NbOCl₃·H₂O (space group P2₁/m, no. 11)
functional: PBE0
atomic volume: 21.1 Å3/atom

Li₃Zn₃Si (space group P3̄m1, no. 164)
functional: r²SCAN+rVV10
atomic volume: 14.7 Å3/atom

AlSi₆P (space group R3m, no. 160)
functional: r2SCAN meta-GGA
atomic volume: 20.4 Å3/atom

NaNbN₂ (space group Pnma, no. 62)
functional: r²SCAN+rVV10
atomic volume: 13.4 Å3/atom

LaGaF₆ (space group R3̄, no. 148), nonmagnetic calculation
functional: r²SCAN+U
atomic volume: 11.7 Å3/atom

CaHfSiO₅ (space group C2/c, no. 15)
functional: r2SCAN meta-GGA
atomic volume: 12.7 Å3/atom

YZnAl (space group P6₃mc, no. 186)
functional: r2SCAN meta-GGA
atomic volume: 20.6 Å3/atom

AcBiTe (space group I4/mmm)
functional: GGA-PBEsol
atomic volume: 34.0 Å3/atom

BaMg₂P₂ (space group P3̄m1, no. 164)
functional: r²SCAN+rVV10
atomic volume: 24.9 Å3/atom

C14 Laves phase YTc₂
functional: r2SCAN meta-GGA
atomic volume: 18.3 Å3/atom
experiment: volume 18.43 Å³/atom (diffraction)

tetragonal WSi₂
functional: r2SCAN meta-GGA
atomic volume: 13.4 Å3/atom
experiment: volume 13.48 Å³/atom (diffraction)

PbSn₅N₈ (space group F4̄3m, no. 216)
functional: HSE06 hybrid DFT
atomic volume: 13.3 Å3/atom

LiSr₂CoH₆ (space group Fm3̄m, no. 225)
functional: r²SCAN+rVV10
atomic volume: 10.4 Å3/atom

LaBi₂O₄I (space group P4/mmm, no. 123)
functional: r²SCAN+D4
atomic volume: 19.4 Å3/atom
experiment: volume 19.32 Å³/atom (diffraction)

Ba₂O (space group Ibam, no. 72)
functional: HSE06 hybrid DFT
atomic volume: 50.2 Å3/atom

MnAgAs (space group P4/nmm, no. 129)
functional: r²SCAN+rVV10
atomic volume: 18.9 Å3/atom

Li2Be2O3 (space group C2/m)
functional: r2SCAN meta-GGA
atomic volume: 7.6 Å3/atom

kyawthuite (BiSbO₄)
functional: HSE06 hybrid DFT
atomic volume: 13.2 Å3/atom
experiment: volume 12.86 Å³/atom (293 K, diffraction)

HgF (space group I4/mmm)
functional: rev-vdW-DF2
atomic volume: 19.0 Å3/atom
experiment: volume 18.25 Å³/atom (diffraction)

Li₂Ca₅Hf₁₀N₁₆ (space group R3̄m, no. 166)
functional: r²SCAN+rVV10
atomic volume: 12.0 Å3/atom

LiAgSe (space group F-43m)
functional: r2SCAN meta-GGA
atomic volume: 20.1 Å3/atom

Tl₃BiAs₂ (space group P3m1, no. 156)
functional: r2SCAN meta-GGA
atomic volume: 28.9 Å3/atom

GaGeSiAs (space group R3m, no. 160)
functional: r2SCAN meta-GGA
atomic volume: 22.0 Å3/atom

IrCuAl₂ (space group Cmme, no. 67)
functional: r2SCAN meta-GGA
atomic volume: 13.3 Å3/atom